DFT-PBEsol gives the (10-10) surface of Os (space group P63/mmc) (9.4 Å film) a N(E) within ~0.2 eV of E_F of 0.974 states/eV per atom.

PET-OMAD-S (machine-learned potential) gives neutral H_i in Ta3Ti (space group Fm-3m) (Ti-rich limit, 32-atom supercell) an E_form of -0.53 eV.

DFT-r2SCAN gives CdBiS2I (space group C2/m) a formation energy per atom of -0.63 eV atom⁻¹.

DFT-PBE gives lacunar spinel GaTa4Se8 (001) (film thickness 15.5 Å) a N(E) within ~0.2 eV of E_F of 0.368 states/eV per atom.

r2SCAN+D3(BJ) gives a nanosheet of Ge2CO2 (space group I-4m2) (layer number N = 1) an average nearest-neighbor distance of 1.830 Å, a thickness between the outermost atoms of 4.144 Å and a length of lattice vector a of 3.100 Å.

optB86b-vdW gives In3PAsSb (010) (space group Cm) (film thickness 4.4 Å) a VBM depth below vacuum of 5.17 eV.

optB88-vdW gives K substituting for Sr in SrCd (space group Pm-3m) (1 in 16) a N(E) within ~0.4 eV of E_F of 0.748 states/eV per atom.

DFT-PBEsol predicts that Sc2InAlN4 (11-20) (space group R-3m) (film thickness 6.3 Å) has an average nearest-neighbor distance of 2.030 Å, a height difference between the highest and lowest nuclei in the film of 4.854 Å and a minimum nearest-neighbour distance of 1.891 Å.

Measurements on ZnTe (F-43m) find a = 6.101 Å (zincblende, 298 K) and a density of 5.636 g/cm³ (zincblende). DFT-PBEsol predicts that zinc-blende ZnTe has a length of lattice vector a of 6.068 Å, a density of 5.736 g/cc, an average nearest-neighbor distance of 2.628 Å and an average nearest-neighbor distance around Te (CN = 4) of 2.628 Å.

When CdTe (F-43m) is measured, the volume is 34.01 Å³/atom (diffraction). CHGNet 0.3.0 (machine-learned potential) gives zinc-blende CdTe (space group F-43m) a mean atomic volume of 36.5 Å³/atom.

PET-OMat-S (machine-learned potential) gives AlBN2 (space group Cm) a mean atomic volume of 8.8 Å³/atom.

WC predicts that Cd3ZnSSe3 (010) (space group Cm) (film thickness 10.4 Å) (remark: doubtful: it includes the strain energy of another functional's geometry) has a specific surface energy of 0.31 J/m².

DFT-r2SCAN gives Al2HfO5 (space group Cmcm) (remark: doubtful) an electron band mass of 0.44 m₀.

DFT-PBE predicts that LaYO3 (11-20) (space group P3m1) (film thickness 5.7 Å) (remark: doubtful: it includes the strain energy of another functional's geometry) has a specific surface energy of 1.14 J/m².

In experiments on bulk TaNO (P21/c), the smallest direct gap is 2.67 eV (powder, optical). vdW-DF-cx predicts that the (001) surface of β-TaNO (space group P21/c) (10.1 Å film) has a calculated direct gap E_g,dir of 1.793 eV.

DFT-PBEsol gives a neutral In vacancy (site 3 of 3) in Au2In3Sn (space group R3m) (24-atom cell) an average nearest-neighbor outward relaxation at the defect site of 0.037 Å and a maximum change in position of a host atom of 0.117 Å.

PBE+D3(BJ) predicts that neutral Se_Te in WSeTe (space group P-6m2) (24-atom simulation cell, with respect to the elemental phases) has an E_form of -0.79 eV.

DFT-PBEsol predicts that LiPt (11-20) (space group P-6m2) (film thickness 5.5 Å) (remark: doubtful) has a N(E) within ~0.2 eV of E_F of 0.293 states/eV per atom.

DFT-PBEsol predicts that neutral Co_Ni (next to 4 Mn and 8 Ni) in MnFeCoNi5 (space group P4/mmm) (supercell of 32 atoms) has an average nearest-neighbor outward relaxation at the defect site of -0.005 Å and a maximum change in position of a host atom of 0.012 Å.

DFT (LDA) predicts that Mg4ZnO5 (100) (space group C2/m) (film thickness 4.3 Å) has an electron affinity χ of 4.32 eV.

DFT-PBE predicts that NbCo2SbS2 (100) (space group Pmn21) (film thickness 7.2 Å) has a calculated electronic band gap of 0.00 eV.

DFT-PBE gives a thin film exposing the (001) face of IrO2 (~10 Å thick, outermost Ir replaced by Ge) a WF of 5.92 eV.

DFT-HSE06 gives Ga5AlPAs5 (space group P3m1) a calculated largest gap near E_F of 1.339 eV and a calculated energy of the lowest unoccupied state relative to the highest occupied state of 1.339 eV.

Measurements on the (100) surface of Ga2O3 (C2/m) find an electron affinity of 4 eV (single crystal, (100) face, photoemission spectroscopy). PBE0@PBE gives monoclinic Ga2O3 (100) (film thickness 6.1 Å) an electron affinity χ of 4.30 eV.